Computed values

SrH₂ (space group No. 225) by GW (G0W0 from PBEsol) → computed energy gap 2.68 eV
ScB₃N₄ (space group No. 8) by DFT-PBE → cell volume per atom 8.7 Å^3/atom
ordered Hf₀.₅Ti₀.₅O₂ (space group No. 4), ε = +1% along [100], all other strain components zero by DFT-PBE (remark: doubtful) → conduction-band effective mass 4.18 m0
FeGeSi (space group Cmmm), -3% biaxial strain in the (001) plane by DFT-PBEsol → maximum first-shell Fe–neighbour separation r_max 2.528 angstrom, out-of-plane strain normal to (001) 1.791 %
AgTiAl₂ (space group No. 187) by AM05 → density of electronic states g(E) within roughly 0.2 eV on either side of the Fermi level 0.474 states/eV per atom, Fermi velocity averaged over the Fermi surface 3.807 10⁵ m/s
1T-HfS₂, +3% equibiaxial strain in (0001), other strain components zero by PBE+D3(BJ) → computed minimum direct band gap 1.743 eV
CsCdClI₂ (space group No. 47) by DFT-PBE (remark: doubtful) → conduction-band effective mass 0.26 m0
SnO₂ (space group No. 141), same cell size and shape as TiO₂ by PET-OMAD-S (machine-learned potential) (remark: without LO-TO splitting) → ω_max(Γ) 998 cm⁻¹ [lab value: unstrained SnO2 (rutile (cassiterite), P42/mnm): highest zone-centre phonon 773 cm⁻¹ (Raman)]
CuAuSn₈ (space group No. 21) by DFT-PBEsol (remark: doubtful) → density of electronic states g(E) within roughly 0.2 eV on either side of the Fermi level 0.486 states/eV per atom
YP (space group No. 225) by PET-OMat-S (machine-learned potential) → bulk modulus B 82 GPa
Fe₆GeO₈ (space group No. 9) by DFT (r2SCAN) → largest local spin magnetic moment μ_spin 3.610 μB
Li2CuSb (space group Fm-3m) by vdW-DF-cx → cell volume per atom 15.6 Å^3/atom
NbTi₂W₃N₆ (space group No. 156), at 10 GPa by DFT (r2SCAN) → density of electronic states g(E) within roughly 0.4 eV on either side of the Fermi level 0.381 states/eV per atom
PbSnO2, sheet, +3.2% biaxial strain in its plane by DFT-PBE → conduction-band effective mass 0.54 m0
CuNi₂O₄ (space group No. 227) by PBE+U → net magnetic moment μ 0.14 μB per atom
Ta₃Al₃C₅ (space group No. 194) by rSCAN (remark: doubtful: it includes the strain energy of another functional's geometry) → ΔE_f -0.44 eV atom⁻¹
CuSnO₂, ultrathin sheet by DFT-PBE (remark: doubtful) → vacuum work function 5.12 eV
MgSiO3 (space group R3c), -1.5% uniaxial strain along [0001] by DFT (r2SCAN) → computed energy gap 5.90 eV [lab value: unstrained MgSiO3 (enstatite, Pbca): band gap 8.8 eV (300 K, normal-incidence specular reflectance)]
WPtS₄ (space group No. 187), +2% equibiaxial strain in (0001), other strain components zero by GFN1-xTB (tight binding) → computed energy gap 0.00 eV
gamma-CuBr (space group No. 216) by DFT-PBEsol → conduction-band effective mass 0.12 m0 [lab value: electron mass 0.28 m_e (from emission band temperature shift, exciton-electron collision emission)]
MoRu₂Pt₂Al₄ (space group No. 156) by DFT (LDA) (remark: doubtful: the average over energy may be far from the value at the Fermi level itself, and can even change the other way) → density of electronic states g(E) within roughly 0.2 eV on either side of the Fermi level 0.710 states/eV per atom
InGaO₃ (space group No. 140) by MACE-MPA-0 (machine-learned potential) → cell volume per atom 11.3 Å^3/atom [lab value: InGaO3 (P63/mmc): volume 11.42 Å³/atom (diffraction)]
Mn₂Co₄GaSi (space group No. 166) by DFT-PBE → net magnetic moment μ 1.13 μB per atom
ordered Ga₀.₅Al₀.₅P (space group No. 115), +2% equibiaxial strain in (001), other strain components zero by revPBE → strain energy E_s 8.919 meV/atom, direction-averaged in-plane stress σ_ip (positive for tension) 3.257 GPa
Li2Ca4HgCd (space group R-3m) by DFT (r2SCAN) → density of electronic states g(E) within roughly 0.2 eV on either side of the Fermi level 0.859 states/eV per atom
Cd₅ZnS₃Se₃ (space group No. 156) by DFT (r2SCAN) → unit-cell parameter a 4.184 angstrom, unit-cell parameter c 20.68 angstrom, D_calc 5.086 g cm⁻³, average distance from each atom to its closest neighbor 2.531 angstrom, minimum first-shell distance around Cd 2.538 angstrom, maximum first-shell Cd–neighbour separation r_max 2.653 angstrom
wurtzite InAs (space group No. 186), ε_biax = -1% in the (0001) plane by DFT-PBE → lowest optical-branch frequency at the BZ center (negative for an imaginary mode) 36.84 cm⁻¹
fluorite-type GeO₂ by DFT (LDA) (remark: doubtful) → ΔE_f -1.42 eV atom⁻¹ [lab value: GeO2 (β, trigonal, P3121): formation enthalpy -1.92 eV/atom]
ScTaPd6 (space group P4/mmm) by DFT-PBEsol → cell volume per atom 15.1 Å^3/atom
HfGe₂SiO₈ (space group No. 65) by MACE-MPA-0+D3(BJ) (machine-learned potential) → G_Hill 139.5 GPa, polycrystalline Young's modulus (Hill) 349.8 GPa, Hill-averaged Poisson ratio 0.253, isotropic aggregate V_P 7.882 km s⁻¹, polycrystalline shear wave velocity 4.530 km s⁻¹, Debye temperature from elastic constants 700.8 K
gamma-HMnO₂, at 8 GPa by PBE+U → net magnetic moment μ 0.00 μB per atom
MoReS₄ (space group No. 12), [001] axis strained uniaxially by -2% by PBE+D3(BJ) → density of electronic states g(E) within roughly 0.4 eV on either side of the Fermi level 0.418 states/eV per atom, strain energy E_s 3.651 meV/atom, σ_uniaxial (tensile > 0) -3.305 GPa